| compound | symmetry | system | measured | method | remark | V/N [Å³ per atom] |
|---|---|---|---|---|---|---|
| PtCdSr3O6 | R-3c, rhombohedral | - | volume = 14.14 Å³/atom (293 K, diffraction) | PBE | - | 14.7 |
| Hf2Nb4C3 | C2/m, monoclinic | - | - | PBE | - | 14.8 |
| PdPt2Fe | P4/mmm, tetragonal | - | - | PBEsol | not the ground state | 14.2 |
| NbHfCN | P4/mmm, tetragonal | - | - | PBE | - | 11.5 |
| SnNi2 | P63/mmc, hexagonal | under an applied pressure of 10 GPa | - | PBEsol | - | 12.8 |
| CrMo2Sc | P2/m, monoclinic | - | - | MACE-MPA-0 (machine-learned potential) | - | 15.7 |
| ordered Ge0.7Si0.3 | R3m, rhombohedral | biaxially strained by -0.5% in the (11-20) plane | - | PBE | - | 22.5 |
| ZrSiC2 | Pm, monoclinic | - | - | PET-OMat-S (machine-learned potential) | - | 12.0 |
| Ta3Zn | Pmm2 | - | - | vdW-DF-cx | - | 17.0 |
| LiCdVO4 | P4322 | - | - | PBE+U | - | 12.0 |
| Li2PtC2 | P-3m1 | -0.5% uniaxial strain along [11-20] | - | PBE | - | 13.6 |
| MoMnBa2O6 | P4/mmm, tetragonal | - | MoMnBa2O6 (Fm-3m): volume = 13.69 Å³/atom (diffraction) | PBEsol | - | 12.7 |
| V2NbGe2 | P4/mbm, tetragonal | - | - | PBE | - | 15.2 |
| ordered Sn0.5Ge0.5S0.25Se0.75 | Pm, monoclinic | under an applied pressure of 4.5 GPa | - | r2SCAN+rVV10 | - | 22.3 |
| CdBa4O5 | I4/mmm, tetragonal | - | - | PBE | - | 20.8 |
| SnSi5Ge6 | P3m1 | - | - | r2SCAN | - | 22.5 |
| ordered Ga0.2In0.8As | Imm2, orthorhombic | under an applied pressure of 0.5 GPa | - | PBEsol | - | 26.8 |
| Cu2In2SeS3 | C2 | - | - | r2SCAN | - | 22.0 |
| ZrTiCN | R3m, rhombohedral | - | - | SevenNet-0 (machine-learned potential) | - | 11.4 |
| ordered Ga0.6Al0.4N | I-4m2, tetragonal | uniaxially strained by +2% along [100] | - | PBE | - | 11.4 |
| ordered Si0.5Ge0.5 | R3m, rhombohedral | biaxially strained by -2% in the (11-20) plane | - | PBEsol | - | 20.7 |
| NiMgO2 | C2/m, monoclinic | - | - | rigid-ion Morse (force field) | - | 9.4 |
| CsCl-type ruthenium monosilicide | - | - | - | PET-MAD-S 1.6 (machine-learned potential) | - | 12.4 |
| rutile-type nickel(II) fluoride | - | - | volume = 11.12 Å³/atom (diffraction) | PBEsol | - | 10.9 |